Relaxed structures from a DFT study of interstitial Co in GaSb (F-43m)

They can include metastable forms and reference structures, such as a clean host or a free molecule. Learned potentials proposed many of the starting structures, and made any amorphous part.

A periodic cell (CoGa27Sb27, charge +1, net moment 2 μB), relaxed in HSE06 with forces of up to 0.14 eV/Å left:
55
Lattice="9.157 0 -9.157 0 9.157 -9.157 9.157 9.157 0" pbc="T T T"
Sb 10.659 10.67 -16.796
Sb 13.732 13.718 -16.787
Sb 16.783 16.765 -16.779
Ga 12.213 15.241 -15.256
Ga 15.259 18.287 -15.253
Ga 9.152 12.182 -15.234
Sb 10.693 7.594 -13.727
Sb 7.627 10.654 -13.725
Sb 13.744 10.686 -13.742
Sb 10.686 13.717 -13.735
Sb 16.79 13.721 -13.728
Sb 13.734 16.767 -13.733
Ga 12.158 6.028 -12.152
Ga 9.168 9.14 -12.2
Ga 6.117 12.187 -12.193
Ga 12.199 12.191 -12.193
Ga 9.165 15.221 -12.188
Ga 15.26 15.244 -12.209
Ga 12.214 18.289 -12.209
Sb 7.637 7.607 -10.688
Sb 13.732 7.593 -10.687
Sb 4.579 10.661 -10.684
Sb 10.686 10.664 -10.68
Sb 16.795 10.671 -10.657
Sb 7.638 13.709 -10.674
Sb 13.738 13.719 -10.683
Sb 10.688 16.77 -10.684
Sb 10.642 4.518 -10.643
Ga 12.206 9.139 -9.161
Ga 6.13 9.151 -9.168
Ga 9.164 12.182 -9.156
Ga 6.12 15.225 -9.152
Ga 12.195 15.223 -9.158
Ga 9.155 18.267 -9.152
Ga 9.142 6.09 -9.138
Ga 3.067 12.175 -9.145
Ga 15.235 12.182 -9.147
Sb 4.583 7.617 -7.651
Sb 7.629 4.536 -7.629
Sb 10.69 7.607 -7.632
Sb 7.637 10.669 -7.634
Sb 13.729 10.654 -7.621
Sb 10.68 13.711 -7.632
Ga 6.125 6.069 -6.117
Ga 3.04 9.159 -6.125
Ga 9.172 9.152 -6.126
Ga 6.128 12.201 -6.122
Ga 12.199 12.187 -6.111
Ga 9.158 15.227 -6.114
Sb 4.565 4.559 -4.559
Sb 7.657 7.616 -4.579
Co 4.642 7.671 -4.629
Sb 10.688 10.66 -4.575
Ga 9.146 12.173 -3.065
Ga 6.129 9.156 -3.038

A periodic cell (CoGa27Sb27, net moment 1 μB), relaxed in HSE06 with forces of up to 0.17 eV/Å left:
55
Lattice="9.157 0 -9.157 0 9.157 -9.157 9.157 9.157 0" pbc="T T T"
Sb 10.641 10.72 -16.764
Sb 13.716 13.692 -16.776
Sb 16.681 16.785 -16.8
Co 9.944 8.267 -15.993
Ga 12.194 15.232 -15.26
Ga 15.254 12.186 -15.241
Sb 7.618 10.655 -13.727
Sb 13.702 10.653 -13.744
Sb 10.668 13.724 -13.72
Sb 16.79 13.743 -13.746
Sb 13.709 16.768 -13.731
Sb 10.694 7.614 -13.599
Ga 15.236 9.14 -12.198
Ga 9.131 9.153 -12.161
Ga 6.087 12.17 -12.196
Ga 12.193 12.182 -12.208
Ga 9.14 15.243 -12.199
Ga 15.259 15.256 -12.215
Ga 12.178 18.276 -12.206
Sb 10.666 4.529 -10.662
Sb 7.616 7.606 -10.659
Sb 13.725 7.595 -10.675
Sb 4.57 10.627 -10.68
Sb 10.678 10.67 -10.662
Sb 16.785 10.654 -10.672
Sb 7.629 13.693 -10.682
Sb 13.742 13.706 -10.7
Sb 10.67 16.755 -10.67
Ga 12.198 9.121 -9.151
Ga 3.061 12.154 -9.164
Ga 15.256 12.18 -9.155
Ga 6.08 15.188 -9.174
Ga 12.216 15.218 -9.167
Ga 9.151 6.073 -9.144
Ga 6.095 9.117 -9.13
Ga 9.151 12.178 -9.136
Ga 9.144 18.275 -9.141
Sb 7.603 4.566 -7.626
Sb 4.558 7.601 -7.623
Sb 10.668 7.609 -7.621
Sb 7.615 10.662 -7.619
Sb 13.71 10.672 -7.634
Sb 10.677 13.711 -7.632
Ga 9.116 3.063 -6.076
Ga 6.087 6.086 -6.097
Ga 3.02 9.112 -6.093
Ga 9.136 9.128 -6.092
Ga 15.216 9.158 -6.089
Ga 12.182 12.177 -6.108
Ga 9.164 15.249 -6.103
Sb 4.574 4.531 -4.587
Sb 7.606 7.609 -4.564
Sb 10.665 10.659 -4.574
Ga 9.136 12.188 -3.055
Ga 3.077 6.015 -3.019

A periodic cell (CoGa27Sb27, charge +3, net moment 4 μB), relaxed in HSE06 with forces of up to 0.15 eV/Å left:
55
Lattice="9.157 0 -9.157 0 9.157 -9.157 9.157 9.157 0" pbc="T T T"
Sb 10.714 10.644 -16.82
Sb 13.748 13.711 -16.793
Sb 16.808 16.745 -16.812
Sb 13.754 10.653 -13.757
Sb 16.789 13.716 -13.751
Sb 10.688 7.611 -13.739
Sb 7.635 10.681 -13.714
Sb 10.567 13.713 -13.749
Sb 13.728 16.889 -13.73
Co 12.955 14.52 -12.951
Ga 9.162 3.066 -12.208
Ga 6.2 6.132 -12.196
Ga 12.211 6.112 -12.212
Ga 9.176 9.156 -12.23
Ga 12.225 12.141 -12.215
Sb 10.692 4.569 -10.696
Sb 13.739 7.61 -10.69
Sb 16.815 10.646 -10.718
Sb 4.591 10.694 -10.676
Sb 10.673 10.68 -10.669
Sb 7.622 13.72 -10.672
Sb 10.688 16.777 -10.684
Sb 7.654 7.663 -10.646
Sb 13.751 13.715 -10.563
Ga 12.204 3.065 -9.166
Ga 9.173 6.094 -9.17
Ga 12.235 9.153 -9.172
Ga 9.156 18.302 -9.16
Ga 6.206 2.972 -9.115
Ga 3.017 6.137 -9.103
Ga 6.086 9.178 -9.14
Ga 9.153 12.227 -9.148
Sb 7.634 4.601 -7.627
Sb 4.591 7.627 -7.619
Sb 10.65 7.659 -7.65
Sb 7.645 10.671 -7.639
Sb 13.716 10.68 -7.632
Sb 10.676 13.721 -7.618
Ga 6.19 0.033 -6.183
Ga 9.123 2.971 -6.2
Ga 12.204 6.129 -6.196
Ga 3.053 3.072 -6.093
Ga 0.006 6.103 -6.097
Ga 6.091 6.111 -6.085
Ga 3.047 9.144 -6.099
Ga 9.146 9.175 -6.081
Ga 6.117 12.193 -6.116
Sb 4.577 4.569 -4.574
Sb 7.624 7.625 -4.586
Sb 10.677 10.696 -4.589
Ga 3.011 0.064 -3.008
Ga 6.097 3.072 -3.049
Ga 9.111 6.136 -3.011
Ga 6.099 9.143 -3.049
Ga 6.095 6.101 -0.006

A periodic cell (CoGa27Sb27, charge -2, net moment 1 μB), relaxed in HSE06 with forces of up to 0.17 eV/Å left:
55
Lattice="9.157 0 -9.157 0 9.157 -9.157 9.157 9.157 0" pbc="T T T"
Sb 13.923 13.745 -16.916
Sb 10.725 10.793 -16.784
Sb 16.828 16.886 -16.819
Ga 12.295 9.35 -15.191
Ga 12.74 14.82 -14.871
Sb 16.904 13.752 -13.889
Sb 13.753 11.041 -13.758
Sb 13.766 17.002 -13.784
Sb 10.73 7.749 -13.745
Sb 7.673 10.727 -13.731
Sb 10.541 13.775 -13.611
Co 13.008 13.403 -12.992
Ga 14.87 14.85 -12.681
Ga 15.197 9.365 -12.291
Ga 12.222 6.173 -12.211
Ga 8.965 8.977 -12.205
Ga 11.753 11.978 -11.823
Sb 7.375 7.328 -10.881
Sb 10.692 4.666 -10.679
Sb 13.757 7.757 -10.731
Sb 4.615 10.71 -10.676
Sb 16.797 10.795 -10.72
Sb 7.646 13.78 -10.683
Sb 10.687 16.881 -10.681
Sb 13.563 13.718 -10.519
Sb 10.422 10.354 -10.441
Ga 6.142 9.04 -9.267
Ga 9.184 0.133 -9.175
Ga 6.11 3.131 -9.164
Ga 9.149 6.274 -9.15
Ga 3.008 6.203 -9.094
Ga 9.121 12.217 -9.116
Ga 12.199 8.995 -8.987
Sb 7.719 10.521 -7.708
Sb 13.732 10.728 -7.68
Sb 7.634 4.647 -7.631
Sb 4.561 7.73 -7.591
Sb 10.678 13.778 -7.635
Sb 10.888 7.34 -7.397
Ga 6.286 12.145 -6.271
Ga 6.144 0.13 -6.15
Ga 3.07 3.086 -6.119
Ga 9.168 3.131 -6.103
Ga 0.073 6.209 -6.137
Ga 6.109 6.169 -6.102
Ga 9.282 9.037 -6.145
Sb 4.584 4.629 -4.582
Sb 7.594 7.741 -4.562
Sb 10.679 10.715 -4.614
Ga 3.062 0.095 -3.065
Ga 0.046 3.137 -3.092
Ga 6.12 3.087 -3.063
Ga 9.1 6.213 -3.008
Ga 6.157 6.219 -0.08
Ga 3.1 3.132 -0.032

A periodic cell (CoGa27Sb27, charge +3, net moment 2 μB), relaxed in HSE06 with forces of up to 0.12 eV/Å left:
55
Lattice="9.157 0 -9.157 0 9.157 -9.157 9.157 9.157 0" pbc="T T T"
Sb 10.677 10.668 -16.797
Sb 13.744 13.717 -16.806
Sb 16.79 16.782 -16.794
Ga 9.161 6.133 -15.279
Ga 12.197 9.175 -15.274
Sb 10.688 7.617 -13.738
Sb 7.629 10.68 -13.734
Sb 13.736 10.674 -13.736
Sb 10.67 13.72 -13.727
Co 13.718 13.695 -13.704
Sb 16.8 13.72 -13.745
Sb 13.736 16.807 -13.736
Ga 9.159 3.05 -12.195
Ga 6.109 6.13 -12.205
Ga 12.214 6.119 -12.215
Ga 9.147 9.159 -12.232
Ga 15.275 9.174 -12.198
Ga 12.162 12.191 -12.159
Sb 10.689 4.568 -10.693
Sb 7.641 7.617 -10.672
Sb 13.737 7.616 -10.691
Sb 10.656 10.627 -10.657
Sb 4.585 10.68 -10.69
Sb 16.794 10.669 -10.677
Sb 7.633 13.724 -10.687
Sb 13.727 13.72 -10.664
Sb 10.68 16.787 -10.679
Ga 9.156 0.006 -9.157
Ga 6.123 3.048 -9.152
Ga 12.194 3.048 -9.165
Ga 3.036 6.136 -9.15
Ga 9.158 6.093 -9.158
Ga 6.085 9.161 -9.167
Ga 9.158 12.237 -9.157
Ga 12.232 9.158 -9.148
Sb 7.656 10.63 -7.658
Sb 7.625 4.57 -7.623
Sb 4.579 7.619 -7.624
Sb 10.673 7.613 -7.643
Sb 13.732 10.679 -7.628
Sb 10.684 13.725 -7.63
Ga 6.15 12.194 -6.151
Ga 6.125 0.022 -6.125
Ga 9.157 3.05 -6.122
Ga 3.055 3.074 -6.104
Ga 6.103 6.12 -6.1
Ga 12.21 6.129 -6.111
Ga 9.169 9.161 -6.086
Sb 4.579 4.569 -4.58
Sb 7.627 7.618 -4.578
Sb 10.686 10.681 -4.583
Ga 6.105 3.075 -3.057
Ga 3.035 0.024 -3.036
Ga 9.156 6.136 -3.037
Ga 6.122 6.131 -0.008

A periodic cell (CoGa27Sb27, charge -1, net moment 2 μB), relaxed in HSE06 with forces of up to 0.20 eV/Å left:
55
Lattice="9.157 0 -9.157 0 9.157 -9.157 9.157 9.157 0" pbc="T T T"
Ga 12.257 12.242 -18.291
Sb 10.709 10.719 -16.785
Sb 13.788 13.76 -16.754
Sb 16.834 16.801 -16.781
Ga 12.282 9.27 -15.217
Ga 12.207 15.237 -15.243
Sb 16.985 13.739 -13.807
Sb 10.744 7.698 -13.74
Sb 7.634 10.68 -13.744
Sb 13.795 10.868 -13.723
Sb 10.632 13.744 -13.711
Sb 13.722 16.814 -13.745
Co 13.342 13.604 -13.353
Ga 15.157 14.994 -12.442
Ga 9.069 9.052 -12.226
Ga 3.073 9.176 -12.203
Ga 15.264 9.235 -12.224
Ga 6.119 12.21 -12.21
Ga 12.023 12.075 -12.05
Sb 7.482 7.465 -10.827
Sb 10.723 4.597 -10.677
Sb 13.758 7.674 -10.694
Sb 4.599 10.694 -10.67
Sb 16.826 10.724 -10.694
Sb 7.636 13.76 -10.686
Sb 10.7 16.817 -10.669
Sb 10.537 10.548 -10.595
Sb 13.662 13.726 -10.615
Ga 9.175 0.035 -9.153
Ga 9.11 6.115 -9.218
Ga 15.282 6.14 -9.154
Ga 6.132 9.088 -9.221
Ga 15.247 12.199 -9.178
Ga 3.051 6.129 -9.124
Ga 12.203 9.118 -9.129
Ga 9.146 12.221 -9.145
Sb 7.612 4.586 -7.652
Sb 7.662 10.638 -7.704
Sb 10.722 13.733 -7.651
Sb 10.668 7.586 -7.642
Sb 4.578 7.686 -7.618
Sb 13.746 10.665 -7.645
Ga 3.078 3.043 -6.114
Ga 9.146 3.063 -6.123
Ga 0.127 6.139 -6.141
Ga 6.109 6.131 -6.118
Ga 9.174 9.151 -6.138
Ga 15.266 9.151 -6.117
Ga 6.239 12.23 -6.135
Sb 4.596 4.588 -4.587
Sb 7.624 7.676 -4.587
Sb 10.715 10.658 -4.599
Ga 0.086 3.045 -3.069
Ga 3.079 6.126 -3.058
Ga 9.15 6.159 -3.037

A periodic cell (CoGa27Sb27, charge +1, net moment 2 μB), relaxed in DD-RSH-CAM with forces of up to 0.13 eV/Å left:
55
Lattice="9.157 0 -9.157 0 9.157 -9.157 9.157 9.157 0" pbc="T T T"
Sb 10.647 10.686 -16.812
Sb 13.735 13.721 -16.78
Sb 16.78 16.762 -16.775
Ga 12.172 9.18 -15.303
Ga 12.211 15.244 -15.256
Ga 15.259 18.288 -15.252
Ga 9.153 12.185 -15.228
Sb 10.685 7.605 -13.735
Sb 7.627 10.652 -13.727
Sb 13.739 10.681 -13.734
Sb 10.689 13.72 -13.732
Sb 16.783 13.722 -13.733
Sb 13.736 16.765 -13.733
Ga 12.161 6.031 -12.156
Ga 9.164 9.138 -12.199
Ga 15.307 9.177 -12.165
Ga 6.117 12.183 -12.194
Ga 12.198 12.188 -12.193
Ga 9.161 15.22 -12.19
Ga 15.262 15.245 -12.207
Ga 12.215 18.288 -12.211
Sb 7.632 7.612 -10.684
Sb 13.737 7.603 -10.677
Sb 4.58 10.657 -10.685
Sb 10.684 10.66 -10.679
Sb 7.637 13.706 -10.674
Sb 13.735 13.721 -10.687
Sb 10.69 16.765 -10.688
Sb 10.653 4.523 -10.649
Sb 16.815 10.688 -10.644
Ga 6.121 9.147 -9.159
Ga 12.203 9.138 -9.157
Ga 9.162 12.178 -9.157
Ga 6.119 15.224 -9.153
Ga 12.194 15.221 -9.157
Ga 9.156 18.254 -9.152
Ga 9.149 6.096 -9.146
Ga 3.077 12.181 -9.15
Ga 15.23 12.186 -9.149
Sb 7.643 4.53 -7.642
Sb 4.578 7.611 -7.648
Sb 10.687 7.609 -7.629
Sb 7.638 10.665 -7.634
Sb 13.731 10.653 -7.622
Sb 10.678 13.706 -7.632
Ga 6.141 6.044 -6.135
Ga 9.164 9.146 -6.116
Ga 6.122 12.191 -6.118
Ga 12.199 12.183 -6.112
Ga 9.159 15.226 -6.113
Sb 4.572 4.548 -4.567
Sb 7.651 7.611 -4.573
Co 4.627 7.664 -4.614
Sb 10.687 10.658 -4.576
Ga 9.154 12.182 -3.074

A periodic cell (CoGa27Sb27, net moment 1 μB), relaxed in DD-RSH-CAM with forces of up to 0.14 eV/Å left:
55
Lattice="9.157 0 -9.157 0 9.157 -9.157 9.157 9.157 0" pbc="T T T"
Sb 10.692 10.764 -16.79
Sb 13.711 13.691 -16.772
Sb 16.646 16.724 -16.823
Co 9.991 8.247 -16.016
Ga 12.191 15.232 -15.255
Ga 18.242 15.187 -15.203
Sb 7.637 10.629 -13.745
Sb 13.736 10.68 -13.705
Sb 10.671 13.723 -13.715
Sb 16.748 13.696 -13.673
Sb 13.708 16.765 -13.722
Sb 10.734 7.628 -13.579
Ga 9.127 9.132 -12.158
Ga 6.106 12.153 -12.225
Ga 12.188 12.186 -12.191
Ga 9.143 15.246 -12.197
Ga 15.232 15.244 -12.188
Ga 12.177 18.285 -12.2
Sb 10.661 4.534 -10.669
Sb 7.614 7.602 -10.664
Sb 13.707 7.606 -10.684
Sb 4.591 10.63 -10.695
Sb 10.669 10.669 -10.662
Sb 16.755 10.678 -10.675
Sb 7.629 13.681 -10.699
Sb 13.715 13.723 -10.67
Sb 10.656 16.773 -10.66
Ga 18.254 9.141 -9.173
Ga 9.145 6.073 -9.144
Ga 6.11 9.119 -9.137
Ga 12.187 9.126 -9.148
Ga 9.158 12.191 -9.131
Ga 15.238 12.195 -9.148
Ga 12.198 15.248 -9.143
Sb 7.611 4.559 -7.621
Sb 4.585 7.62 -7.627
Sb 10.666 7.605 -7.62
Sb 7.625 10.674 -7.623
Sb 13.707 10.67 -7.635
Sb 10.656 13.757 -7.614
Ga 9.131 3.057 -6.085
Ga 6.089 6.087 -6.103
Ga 9.136 9.132 -6.096
Ga 15.215 9.143 -6.095
Ga 3.109 9.159 -6.096
Ga 6.101 12.18 -6.096
Ga 12.174 12.193 -6.115
Sb 4.584 4.525 -4.59
Sb 7.616 7.605 -4.567
Sb 10.669 10.663 -4.578
Ga 3.082 5.986 -3.017
Ga 6.09 9.122 -3.041
Ga 9.146 12.165 -3.044
Ga 3.079 3.03 -0.059
Ga 6.037 5.994 -0.068

A periodic cell (CoGa27Sb27, charge -1), relaxed in DD-RSH-CAM with forces of up to 0.12 eV/Å left:
55
Lattice="9.157 0 -9.157 0 9.157 -9.157 9.157 9.157 0" pbc="T T T"
Sb 10.67 10.725 -16.772
Sb 13.742 13.693 -16.828
Sb 16.765 16.72 -16.773
Ga 12.251 15.221 -15.288
Ga 15.325 18.291 -15.333
Sb 10.689 7.629 -13.753
Sb 7.621 10.684 -13.754
Sb 13.755 10.658 -13.765
Sb 16.821 13.698 -13.755
Sb 13.815 16.801 -13.808
Sb 10.726 13.757 -13.715
Ga 9.146 9.151 -12.233
Ga 6.1 12.18 -12.212
Ga 12.225 12.156 -12.225
Ga 15.284 15.224 -12.243
Ga 12.212 18.13 -12.204
Ga 9.217 15.301 -12.13
Co 12.012 15.465 -12.006
Sb 10.695 4.581 -10.691
Sb 7.627 7.623 -10.708
Sb 13.748 7.631 -10.687
Sb 4.554 10.628 -10.741
Sb 10.686 10.659 -10.695
Sb 16.743 10.752 -10.682
Sb 7.647 13.727 -10.702
Sb 13.717 13.747 -10.716
Sb 10.536 17.007 -10.497
Ga 9.175 6.124 -9.167
Ga 6.102 9.156 -9.181
Ga 12.225 9.156 -9.152
Ga 3.055 12.158 -9.202
Ga 9.163 12.196 -9.169
Ga 6.103 15.214 -9.188
Ga 12.16 15.306 -9.213
Ga 6.081 3.085 -9.127
Ga 8.932 0.116 -8.983
Sb 4.573 7.624 -7.657
Sb 10.711 13.719 -7.659
Sb 7.638 4.626 -7.627
Sb 10.712 7.63 -7.622
Sb 7.651 10.656 -7.646
Sb 13.751 10.683 -7.623
Ga 9.144 3.08 -6.081
Ga 6.115 6.136 -6.091
Ga 3.044 9.154 -6.14
Ga 9.186 9.157 -6.091
Ga 6.124 12.19 -6.133
Ga 12.218 12.188 -6.093
Ga 9.193 15.222 -6.115
Sb 4.591 4.582 -4.583
Sb 7.671 7.632 -4.548
Sb 10.745 10.632 -4.546
Ga 0.04 3.018 -3.058
Ga 3.063 6.106 -3.062
Ga 6.125 9.157 -3.049

A periodic cell (CoGa27Sb27, charge -1, net moment 2 μB), relaxed in DD-RSH-CAM with forces of up to 0.15 eV/Å left:
55
Lattice="9.157 0 -9.157 0 9.157 -9.157 9.157 9.157 0" pbc="T T T"
Sb 10.672 10.719 -16.776
Sb 13.734 13.691 -16.829
Sb 16.787 16.763 -16.803
Ga 12.204 9.175 -15.276
Sb 16.813 13.701 -13.756
Sb 10.658 13.778 -13.76
Sb 13.842 16.786 -13.85
Sb 10.69 7.638 -13.744
Sb 7.63 10.694 -13.744
Sb 13.73 10.707 -13.744
Ga 9.167 9.177 -12.223
Ga 15.251 9.181 -12.211
Ga 6.083 12.153 -12.199
Ga 12.21 12.239 -12.222
Ga 15.299 15.252 -12.244
Ga 12.222 18.076 -12.244
Ga 9.158 15.298 -12.125
Co 12.116 15.364 -12.085
Sb 10.7 4.568 -10.694
Sb 7.648 7.633 -10.712
Sb 13.737 7.64 -10.686
Sb 4.529 10.588 -10.746
Sb 10.694 10.702 -10.696
Sb 16.738 10.756 -10.694
Sb 7.611 13.71 -10.687
Sb 13.767 13.758 -10.655
Sb 10.601 16.897 -10.506
Ga 9.183 6.121 -9.179
Ga 6.1 9.139 -9.185
Ga 12.219 9.182 -9.166
Ga 3.056 12.143 -9.202
Ga 9.145 12.195 -9.159
Ga 6.096 15.235 -9.171
Ga 8.991 0.112 -9.065
Ga 6.117 3.082 -9.103
Ga 3.018 6.11 -9.114
Sb 7.64 4.662 -7.621
Sb 4.581 7.633 -7.623
Sb 10.71 7.645 -7.645
Sb 7.637 10.643 -7.64
Sb 13.749 10.695 -7.63
Sb 10.689 13.686 -7.612
Ga 6.192 0.016 -6.196
Ga 12.234 6.081 -6.153
Ga 9.121 3.068 -6.113
Ga 0.017 6.094 -6.112
Ga 6.11 6.136 -6.069
Ga 9.177 9.145 -6.096
Ga 6.115 12.193 -6.133
Ga 12.216 12.158 -6.068
Sb 4.587 4.564 -4.572
Sb 7.648 7.653 -4.536
Sb 10.734 10.602 -4.527
Ga 3.061 6.101 -3.06
Ga 9.189 12.176 -3.063

A periodic cell (CoGa27Sb27, charge +3, net moment 4 μB), relaxed in DD-RSH-CAM:
55
Lattice="9.157 0 -9.157 0 9.157 -9.157 9.157 9.157 0" pbc="T T T"
Sb 10.712 10.624 -16.836
Sb 13.732 13.735 -16.788
Sb 16.828 16.743 -16.831
Ga 9.157 6.102 -15.248
Ga 15.243 12.224 -15.243
Sb 10.548 13.677 -13.793
Sb 13.778 16.929 -13.778
Sb 10.69 7.607 -13.741
Sb 7.627 10.679 -13.717
Sb 13.724 10.663 -13.736
Sb 16.787 13.728 -13.726
Co 12.961 14.513 -12.955
Ga 6.238 6.179 -12.15
Ga 9.179 9.151 -12.24
Ga 15.247 9.151 -12.209
Ga 12.159 12.087 -12.151
Sb 10.693 4.563 -10.696
Sb 13.739 7.607 -10.693
Sb 16.83 10.626 -10.716
Sb 4.592 10.702 -10.67
Sb 7.625 13.726 -10.678
Sb 10.725 16.742 -10.723
Sb 7.675 7.699 -10.611
Sb 10.631 10.646 -10.627
Sb 13.792 13.679 -10.542
Ga 12.206 3.068 -9.159
Ga 9.177 6.078 -9.175
Ga 12.244 9.148 -9.174
Ga 9.189 18.27 -9.195
Ga 6.238 2.947 -9.101
Ga 3.032 6.115 -9.111
Ga 6.08 9.196 -9.12
Ga 9.133 12.235 -9.13
Sb 10.616 7.693 -7.673
Sb 7.634 4.606 -7.618
Sb 4.586 7.623 -7.62
Sb 7.609 10.705 -7.604
Sb 13.722 10.687 -7.633
Sb 10.674 13.722 -7.611
Ga 6.216 0.051 -6.22
Ga 9.106 2.934 -6.223
Ga 12.157 6.181 -6.234
Ga 3.055 3.071 -6.093
Ga 6.09 6.115 -6.083
Ga 3.049 9.142 -6.101
Ga 9.129 9.194 -6.077
Sb 4.577 4.572 -4.575
Sb 7.617 7.634 -4.583
Sb 10.684 10.691 -4.584
Ga 0.008 3.06 -3.052
Ga 3.054 6.106 -3.055
Ga 3.042 0.059 -3.023
Ga 6.099 3.075 -3.05
Ga 9.118 6.123 -3.044
Ga 6.096 6.102 -0.009

A periodic cell (CoGa27Sb27, charge -3), relaxed in DD-RSH-CAM with forces of up to 0.19 eV/Å left:
55
Lattice="9.157 0 -9.157 0 9.157 -9.157 9.157 9.157 0" pbc="T T T"
Sb 13.953 13.772 -16.905
Sb 10.745 10.807 -16.758
Sb 16.84 16.906 -16.83
Ga 9.245 6.246 -15.273
Ga 12.359 9.402 -15.149
Ga 12.786 14.73 -14.762
Sb 16.879 13.788 -13.903
Sb 13.828 11.133 -13.796
Sb 13.778 17.027 -13.803
Sb 10.747 7.795 -13.73
Sb 7.705 10.743 -13.726
Sb 10.57 13.778 -13.489
Co 12.976 13.253 -12.968
Ga 14.739 14.762 -12.708
Ga 9.183 3.166 -12.258
Ga 15.18 9.403 -12.347
Ga 12.215 6.18 -12.205
Ga 8.915 8.93 -12.187
Ga 11.722 11.778 -11.855
Sb 7.309 7.235 -10.919
Sb 13.746 7.8 -10.752
Sb 10.682 4.676 -10.664
Sb 4.621 10.715 -10.661
Sb 16.783 10.807 -10.734
Sb 7.637 13.804 -10.69
Sb 10.692 16.897 -10.685
Sb 13.426 13.666 -10.554
Sb 10.34 10.268 -10.366
Ga 15.298 6.259 -9.259
Ga 6.16 9.007 -9.295
Ga 9.196 0.168 -9.178
Ga 6.08 3.178 -9.209
Ga 12.268 3.155 -9.167
Ga 3.035 6.24 -9.081
Ga 9.144 6.318 -9.144
Ga 9.137 12.249 -9.13
Ga 12.181 8.956 -8.947
Sb 7.776 10.485 -7.763
Sb 13.729 10.741 -7.708
Sb 7.644 4.642 -7.64
Sb 4.57 7.756 -7.577
Sb 10.685 13.807 -7.627
Sb 10.935 7.249 -7.34
Ga 6.361 12.119 -6.34
Ga 6.158 0.166 -6.161
Ga 9.32 9.004 -6.164
Ga 3.07 3.088 -6.126
Ga 9.219 3.186 -6.066
Ga 6.118 6.165 -6.114
Sb 4.584 4.634 -4.58
Sb 7.584 7.767 -4.581
Sb 10.662 10.727 -4.621
Ga 3.067 0.11 -3.075
Ga 6.124 3.086 -3.063
Ga 9.069 6.263 -3.024

A periodic cell (CoGa27Sb27, charge -3), relaxed in DD-RSH-CAM with forces of up to 0.14 eV/Å left:
55
Lattice="9.157 0 -9.157 0 9.157 -9.157 9.157 9.157 0" pbc="T T T"
Sb 10.656 10.736 -16.778
Sb 13.77 13.687 -16.778
Sb 16.768 16.836 -16.769
Ga 12.191 15.177 -15.277
Ga 9.135 6.155 -15.214
Ga 6.081 9.151 -15.221
Ga 12.214 9.257 -15.215
Co 13.732 13.669 -13.82
Sb 16.776 13.666 -13.81
Sb 10.661 7.73 -13.706
Sb 7.608 10.706 -13.703
Sb 13.72 10.856 -13.723
Sb 10.708 13.704 -13.67
Sb 13.714 16.754 -13.727
Ga 12.186 6.183 -12.181
Ga 9.076 9.139 -12.156
Ga 15.218 9.248 -12.227
Ga 15.198 15.092 -12.232
Ga 12.208 18.292 -12.197
Ga 12.071 12.041 -12.067
Sb 10.678 4.606 -10.697
Sb 7.548 7.533 -10.744
Sb 13.715 7.733 -10.659
Sb 4.588 10.686 -10.678
Sb 16.767 10.745 -10.669
Sb 7.608 13.83 -10.675
Sb 13.651 13.687 -10.641
Sb 10.67 16.832 -10.648
Sb 10.499 10.616 -10.501
Ga 12.196 3.058 -9.166
Ga 9.13 6.093 -9.172
Ga 6.14 9.13 -9.201
Ga 9.123 0.038 -9.145
Ga 6.086 3.062 -9.109
Ga 3.081 6.166 -9.124
Ga 15.212 6.154 -9.136
Ga 12.168 9.166 -9.081
Ga 9.169 12.366 -9.125
Sb 7.83 10.585 -7.797
Sb 7.608 4.63 -7.597
Sb 10.689 7.578 -7.614
Sb 4.591 7.737 -7.599
Sb 13.722 10.704 -7.585
Sb 10.713 13.839 -7.566
Ga 6.22 11.996 -6.267
Ga 3.056 3.083 -6.062
Ga 9.137 3.084 -6.073
Ga 6.104 6.179 -6.08
Ga 9.214 9.127 -6.115
Sb 7.638 7.717 -4.551
Sb 10.698 10.686 -4.568
Sb 4.575 4.665 -4.543
Ga 9.169 6.137 -3.06
Ga 9.158 12.2 -3.067
Ga 6.093 3.091 -3.03

A periodic cell (CoGa27Sb27, charge -2, net moment 1 μB), relaxed in DD-RSH-CAM with forces of up to 0.17 eV/Å left:
55
Lattice="9.157 0 -9.157 0 9.157 -9.157 9.157 9.157 0" pbc="T T T"
Ga 12.219 12.215 -18.296
Sb 10.673 10.708 -16.772
Sb 16.78 16.806 -16.769
Sb 13.762 13.71 -16.74
Ga 9.14 6.122 -15.226
Ga 12.21 9.207 -15.223
Ga 9.14 12.208 -15.233
Sb 16.773 13.681 -13.788
Sb 10.656 7.69 -13.708
Sb 7.605 10.692 -13.712
Sb 13.719 10.799 -13.723
Sb 10.674 13.729 -13.693
Co 13.629 13.657 -13.681
Sb 13.705 16.787 -13.74
Ga 9.152 3.07 -12.212
Ga 12.195 6.173 -12.18
Ga 9.094 9.142 -12.171
Ga 3.052 9.163 -12.2
Ga 15.225 9.229 -12.207
Ga 15.223 15.163 -12.248
Ga 12.096 12.086 -12.106
Sb 10.691 4.59 -10.672
Sb 7.578 7.554 -10.723
Sb 4.589 10.691 -10.664
Sb 16.789 10.722 -10.66
Sb 13.684 13.712 -10.659
Sb 7.608 13.817 -10.678
Sb 10.681 16.82 -10.661
Sb 13.718 7.711 -10.646
Sb 10.522 10.649 -10.546
Ga 9.136 6.09 -9.162
Ga 6.143 9.139 -9.19
Ga 9.141 0.013 -9.139
Ga 6.085 3.068 -9.135
Ga 3.077 6.15 -9.143
Ga 15.216 6.127 -9.132
Ga 12.165 9.187 -9.118
Ga 9.158 12.34 -9.135
Sb 7.789 10.624 -7.765
Sb 7.621 4.598 -7.601
Sb 10.665 7.628 -7.634
Sb 4.591 7.71 -7.615
Sb 13.72 10.701 -7.599
Sb 10.711 13.812 -7.59
Ga 6.183 12.039 -6.214
Ga 3.063 3.096 -6.072
Ga 12.173 6.059 -6.137
Ga 6.116 6.174 -6.09
Ga 9.195 9.163 -6.109
Ga 15.24 9.151 -6.091
Sb 7.637 7.717 -4.558
Sb 10.699 10.702 -4.566
Sb 4.584 4.652 -4.549
Ga 9.15 6.143 -3.059
Ga 6.093 3.079 -3.032
